Computed values

PBE+D3(BJ) run on orthorhombic ordered TiCl1.5I1.5 (Amm2), -1% uniaxial strain along [100] finished: distance from Ti to its farthest first-shell neighbor = 2.990 Å, ⟨ε⊥⟩ = 0.174 %
LDA run on hexagonal MgCo6Ge6 (P6/mmm), +3.6% uniaxial strain along [11-20] finished: electronic density of states near the Fermi level (within about 0.4 eV) = 0.641 states/eV per atom
MACE-MPA-0 (machine-learned potential) run on Hf2P (P-62m), +3% biaxial strain in the (0001) plane finished: average volume per atom = 18 Å³ per atom
HSE06@PBE run on trigonal MgCd2Se3 (P3m1) finished: calculated smallest direct gap = 1.732 eV
PBEsol run on monoclinic Fe2CoPd2Ni3 (C2/m), +0.8% biaxial strain in the (010) plane finished: calculated electronic band gap = 0.0 eV
PBEsol run on lonsdaleite Ge, +3.6% biaxial strain in the (10-10) plane (remark: without LO-TO splitting) finished: highest Γ-point phonon frequency = 269 1/cm; vs lab value: unstrained Ge (4-layer polytype, P63/mmc): highest zone-centre phonon = 299 cm⁻¹ (powder, Raman)
PET-OMat-S (machine-learned potential) run on hexagonal ordered Sc0.5In0.5N (P-6m2), +2.4% uniaxial strain along [0001] finished: lowest ω_opt(Γ) (< 0 if imaginary) = -94.55 1/cm
LDA run on orthorhombic B4N3Sb (Pmm2) finished: electronic density of states near the Fermi level (within about 0.2 eV) = 0.292 states/eV per atom
r2SCAN run on hexagonal ordered In0.25Ga0.75N (P63mc), +2.25% shear strain between [1-100] and [0001] finished: strain energy = 1.608 meV per atom, τ = 1.856 GPa
PBE run on Fe2CoZn (P4/mmm) (remark: without LO-TO splitting) finished: highest Γ-point phonon frequency = 279 1/cm
PBE run on rhombohedral ZrVSiN (R3m) finished: formation enthalpy = -0.8 eV/atom
rev-vdW-DF2 run on ordered W0.5Mo0.5O3, two-dimensional (2D) nanosheet, +0.5% uniaxial strain along a shortest lattice vector (remark: doubtful) finished: EA = 7.3 eV
SevenNet-l3i5 (machine-learned potential) run on monoclinic ordered In0.5Ga0.5P0.625As0.375 (Cm) finished: average volume per atom = 25 Å³ per atom
LDA run on TaNbSe2S2I4, sheet finished: EA = 3.9 eV
r2SCAN run on rhombohedral Hf2Zr2SnO10 (R-3m) (remark: doubtful: it includes the strain energy of another functional's geometry) finished: formation enthalpy = -3.3 eV/atom
LDA run on orthorhombic Ag5NiSn2 (Pmm2), -2% uniaxial strain along [100] finished: average volume per atom = 17 Å³ per atom
PET-OMAD-S (machine-learned potential) run on trigonal HfZr2TaN4 (P3m1) (remark: without LO-TO splitting) finished: highest Γ-point phonon frequency = 654 1/cm
PBEsol run on rhombohedral ordered InP0.75As0.25 (R-3m) finished: lattice parameter a = 3.891 Å, unit cell dimension c = 38.26 Å, calculated density = 6.225 g/cm3, nearest-neighbor distance averaged over all atoms = 2.732 Å
SCAN run on orthorhombic NbGe2 (Fddd) (remark: doubtful: it includes the strain energy of another functional's geometry) finished: formation enthalpy = -0.4 eV/atom; vs lab value: NbGe2 (P6222): formation enthalpy = -20.8 kcal/mol (298 K)
PBEsol run on hexagonal Ta5Si3 (P63/mcm), -1% biaxial strain in the (0001) plane finished: electronic density of states near the Fermi level (within about 0.4 eV) = 0.607 states/eV per atom
PBE run on TiTaO4 (Pmn21) finished: formation enthalpy = -2.8 eV/atom
TPSS run on orthorhombic HfTi2VSi4 (Pmm2) finished: calculated electronic band gap = 0.0 eV
PBE run on RbO4Cl (F-43m) finished: lowest ω_opt(Γ) (< 0 if imaginary) = -54.59 1/cm, ε∞ (isotropic average) = 2.054
LDA run on KNi2Se2 (I4/mmm), +2.4% biaxial strain in the (001) plane, other dimensions held finished: electronic density of states near the Fermi level (within about 0.2 eV) = 1.098 states/eV per atom